Computed values

At the PBE+D3(BJ) level, the (100) surface plane of zinc tin nitride [Pca2$_{1}$, No. 29] (11.8-Å-thick slab) (remark: doubtful: the gap is so narrow that the bands may be crossed or inverted) shows a theoretical lowest direct band-gap energy E$_{dir}$ of 0.260 eV.

According to PBE0@PBE, SnSSe [C2/m, No. 12] has a theoretical lowest direct band-gap energy E$_{dir}$ of 2.360 eV.

According to PBE+D3(BJ), BiSbSeTe$_{2}$ [R3m, No. 160] (remark: doubtful: the gap is so narrow that the bands may be crossed or inverted) has a theoretical lowest direct band-gap energy E$_{dir}$ of 0.138 eV.

At the PBE level, the (110) surface of TiSnS4 [Imma] (10.0 Å film) shows a theoretical lowest direct band-gap energy E$_{dir}$ of 0.856 eV.

According to PBEsol, the (100) surface of Hg2MgSTe2 [Imm2] (8.9 Å film) has a theoretical lowest direct band-gap energy E$_{dir}$ of 0.585 eV.

At the rev-vdW-DF2 level, the (110) surface plane of ordered Sc$_{0.5}$Al$_{0.5}$N [P4/mmm, No. 123] (8.7-Å-thick slab) shows a theoretical lowest direct band-gap energy E$_{dir}$ of 1.391 eV.

According to HSE03, a sheet of orthorhombic GeS [Pnma] (2 layers) has a theoretical lowest direct band-gap energy E$_{dir}$ of 1.941 eV. In the lab, bulk GeS (Pnma) shows a smallest direct gap of 1.6 eV (single crystal, room-temperature absorption).

At the HSE06@PBE level, a sheet of BiSbTe$_{3}$ [C2/m, No. 12] (2-layer) shows a theoretical lowest direct band-gap energy E$_{dir}$ of 0.847 eV.